crystal & space group & case & experimental value & functional & calculated band gap [eV] \\
\hline
C4H7I2NS2 & Cc & - & - & r2SCAN+D3(BJ) & 2.5 \\
TaCo2Ga & P4/mmm & - & - & WC & 0.0 \\
C4H10NO5Re & Pca21 & pressure: 1.5 GPa & - & HSE06+D3 & 5.2 \\
tungsten diselenide & P-6m2 & +3% equibiaxial strain in (0001) & unstrained WSe2 (layered bulk crystal, P63/mmc): band gap 1.32 eV (scanning tunnelling spectroscopy) & LDA & 0.8 \\
TiFe3 & Pm-3m & - & - & PBEsol & 0.0 \\
molybdenum dioxide & Pa-3 & using the RuO2 cell parameters & - & HSE06 & 0.0 \\
Ba6ZrO8 & Fm-3m & - & - & evGW@r2SCAN & 4.3 \\
Pd2Ni2SnGe & C2/m & - & - & rVV10 & 0.0 \\
BaPbTiNbO6 & I4/mmm & pressure: 3 GPa & - & HSE06 & 0.0 \\
Sr2Pt4AgSb3 & P-4m2 & ε_[001] = -4.5%, uniaxial & - & HSE06 & 0.0 \\
carbon dioxide & Pnma & pressure: 1.5 GPa & - & HSE06+D3 & 8.5 \\
Ag2HgGeSe4 & Pmn21 & +2% equibiaxial strain in (001) & - & HSE06 & 0.6 \\
zinc-blende mercury telluride & - & - & band gap 0 eV (a semimetal, at an unstated temperature) & r2SCAN & 0.0 \\
K4Au2PBi & Amm2 & - & - & PBEsol & 0.9 \\
HfAlGe & Cmcm & -1.5% biaxial strain in the (001) plane & - & SOGGA & 0.0 \\
Pt2CuAl4 & R-3m & - & - & LDA & 0.0 \\
Mo & Im-3m & +2.4% uniaxial strain along [001], other dimensions held & unstrained Mo (Im-3m): band gap 0 eV (a metal, no gap) & HSE06 & 0.0 \\
Hf2Fe2RhPdAl2 & P-4m2 & - & - & HSE06 & 0.0 \\
Ni5Al6 & Immm & +2% biaxial strain in the (001) plane, other dimensions held & - & MVS & 0.0 \\
germanium disulfide & P42/nmc & ε_[001] = +3%, uniaxial & unstrained GeS2 (amorphous): optical gap 3.07 eV (298 K, Tauc gap) & r2SCAN0 & 3.3 \\
X2-Y2SiO5 & C2/c & -2% biaxial strain in the (001) plane & unstrained Y2SiO5 (C2/c): optical gap 6.69 eV (8 K) & HSE06 & 6.6 \\
WNi5PtCu5 & Cm & at 10 GPa & - & r2SCAN & 0.0 \\
Ca2LaPt2PdGa3 & Amm2 & pressure: 9 GPa & - & PBEsol & 0.0 \\
β-NbPt3 & - & - & - & LDA & 0.0 \\